crystal, symmetry, system, lab value, method, remark, result
rocksalt VC, -, -, -, revPBE, -, density of states at the Fermi level 0.585 states/eV per atom; mean Fermi velocity 4.562 10⁵ m/s
Zn4SeSTe2, P2/m, -, -, r²SCAN, doubtful, density of states at the Fermi level 0.220 states/eV per atom
VZrC2, P4/mmm, -1.5% isotropic strain within the (001) plane, -, GGA-PBEsol, -, "density of states at the Fermi level 0.472 states/eV per atom; mean Fermi velocity 4.016 10⁵ m/s; energy relative to the unstrained cell 9.912 meV/atom; mean in-plane stress, positive in tension -9.850 GPa"
W2NbC3, P-3m1, on the lattice of Ta2NbC3, -, GGA-PBE, -, density of states at the Fermi level 0.458 states/eV per atom
AgCuAl2, P2/m, +2.4% biaxial strain in the (001) plane, -, GGA-PBE, doubtful, density of states at the Fermi level 0.303 states/eV per atom
VN, P4/nmm, at 4 GPa, -, r²SCAN, -, density of states at the Fermi level 0.742 states/eV per atom; mean Fermi velocity 4.595 10⁵ m/s
Sn, P63/mmc, -, -, RPBE, -, density of states at the Fermi level 0.029 states/eV per atom
CuO, Fm-3m, pressure: 4 GPa, -, GGA-PBEsol, -, density of states at the Fermi level 0.692 states/eV per atom; mean Fermi velocity 4.858 10⁵ m/s
monoclinic NbTe2, C2/m, pressure: 1.5 GPa, -, DFT-LDA, -, density of states at the Fermi level 0.414 states/eV per atom
NbTaN2, P-6m2, -, -, vdW-DF-C09, -, density of states at the Fermi level 0.186 states/eV per atom; mean Fermi velocity 4.549 10⁵ m/s
beta-MnO2, -, -, "ordered moment = 2.34 μB (rutile, for Mn, neutron scattering)", GGA-PBEsol, -, density of states at the Fermi level 0.229 states/eV per atom; largest spin moment on one atom 2.133 μB
TlInCu2Co2, P-6m2, -, -, GGA-PBE, -, density of states at the Fermi level 0.617 states/eV per atom; spin polarisation near the Fermi level -32.57 %; largest spin moment on one atom 1.284 μB
NbP, P-6m2, -, -, GGA-PBEsol, -, density of states at the Fermi level 0.218 states/eV per atom; mean Fermi velocity 3.557 10⁵ m/s
WC-type NbN, -, cell parameters taken from WN, -, SCAN, -, density of states at the Fermi level 0.082 states/eV per atom
Hf2Si2Ge3C, Fmm2, -, -, GGA-PBE, -, density of states at the Fermi level 0.463 states/eV per atom
TiTa2C2, R-3m, cell parameters taken from Ta2VC2, -, GGA-PBEsol, -, density of states at the Fermi level 0.219 states/eV per atom